Computed values

| Crystal | Space group | System | Theory | Result | expt. |
|---|---|---|---|---|---|
| cubic ordered InSb₀.₇₅As₀.₂₅ | P-43m | H in an interstitial position | r²SCAN+rVV10, against HSE06's band edges | formation energy of H_i⁺ at the VBM 1.29 eV | - |
| trigonal hafnium aluminum carbide (HfAl₄C₄) | P-3m1 | temperature: 300, bands: hse06, doping: 20 | Boltzmann transport with scattering in proportion to the density of states (r²SCAN's bands fitted to HSE06's, with spin-orbit coupling) | Seebeck coefficient at room temperature and an electron concentration of 10²⁰ cm⁻³ with a scattering rate proportional to the density of states -97 uV/K; thermopower at p = 10²⁰ cm⁻³ and T = 300 K with a scattering rate proportional to the density of states 177 uV/K | - |
| triclinic TiSi₂O₆ | P-1 | - | DFT (r2SCAN) | volume per atom 12.6 Å³/atom | - |
| Cs2KB6O10Br | Cm | - | DFT (r2SCAN) | ΔEf -2.51 eV per atom | - |
| rhombohedral radium actinium sulfide (RaAcS₂) | R-3m | - | DFT (r2SCAN) | ΔEf -2.27 eV per atom | - |
| tetragonal scandium nickel rhodium boride (ScNiRh₂B) | P4/mmm | - | DFT (r2SCAN) | ΔEf -0.75 eV per atom | - |
| cubic lithium tantalum palladium sulfide (Li₃TaPd₃S₄) | P-43m | neutral S vacancy, sulfur-rich environment | DFT (r2SCAN) | E_f 2.46 eV | - |
| rhombohedral scandium hafnium nitride (Sc₃Hf₂N) | R-3m | He in an interstitial position | DFT (r2SCAN) | binding energy of a single interstitial He atom -1.91 eV; relaxation volume of one He interstitial 4.7 Å^3; net cell magnetic moment change ΔM for one added He atom -0.09 Bohr magnetons | - |
| (10-1)-oriented monoclinic Zn₁₆Ca₇SiSb₁₆ surface | C2/m | - | DFT (r2SCAN) | E_surf 0.35 J/m2 | - |
| orthorhombic cadmium sulfide (CdS) | Cmmm | - | DFT (r2SCAN) | ΔEf -0.68 eV per atom | CdS (wurtzite, P63mc): formation enthalpy -144.3 kJ/mol (298 K) |
| orthorhombic W-Co-In-Sn compound W₄Co₂InSn | Cmcm | - | DFT (r2SCAN) | theoretical density 13.52 g/cm³; energy relative to the most stable decomposition products 110 meV atom⁻¹; crystal binding energy relative to isolated atoms 5.77 eV per atom; density of states at the Fermi energy 0.33 per eV per atom | - |
| orthorhombic MoTaRbSe₂S₂ | Pmm2 | - | hybrid DFT (HSE06) | calculated VBM–CBM gap 1.75 eV | - |
| NbO | Pm-3m | - | DFT (r2SCAN) | volume per atom 12.5 Å³/atom | volume 12.44 Å³/atom (diffraction) |
| (210)-oriented orthorhombic TiGe₂O₆ surface | Pbcn | - | DFT (r2SCAN) | E_surf 1.29 J/m2 | - |
| cubic Y-Ag-Ga compound Y₂AgGa | Fm-3m | neutral Ga vacancy | DFT (r2SCAN) | total magnetic moment change ΔM upon vacancy formation 0.00 Bohr magnetons | - |
| (10-10)-oriented trigonal TiSi₁₅C₁₆ surface | P3m1 | - | DFT (r2SCAN) | E_surf 2.44 J/m2 | - |
| beta-CdC₂O₄ | - | - | r²SCAN+rVV10 | bulk modulus K 61 GPa | - |
| monoclinic nickel tungsten oxide (NiW₂O₇) | P2/c | - | r²SCAN+U+rVV10 | ΔEf -1.98 eV per atom | - |
| hexagonal HgLiBO₃ | P-6 | - | DFT (r2SCAN) | r2SCAN-calculated ε_inf 3.87 | - |
| tetragonal cadmium gallium aluminum selenide (CdGaAlSe₄) | I-4 | - | r²SCAN+rVV10 | magnetization M 0.00 μ_B/atom | - |
| tetragonal sodium niobium tungsten sulfide (NaNb₉W₄S₂) | P4/mmm | - | DFT (r2SCAN) | ΔEf -0.31 eV per atom | - |
| cubic scandium hafnium nitride (ScHf₃N₄) | Pm-3m | - | DFT (LDA) | volume per atom 11.0 Å³/atom | - |
| tetragonal Na-Ca-Pd compound Na₄CaPd₁₅ | P4/mmm | - | BEEF-vdW | theoretical density 8.36 g/cm³; energy relative to the most stable decomposition products 89 meV atom⁻¹; density of states at the Fermi energy 1.30 per eV per atom | - |
| monoclinic strontium tungsten oxide (Sr₂WO₅) | P2₁/c | - | hybrid DFT (HSE06) | calculated VBM–CBM gap 4.02 eV | Sr2WO5 (Pna21): band gap 4.0 eV (powder, UV-vis diffuse reflectance) |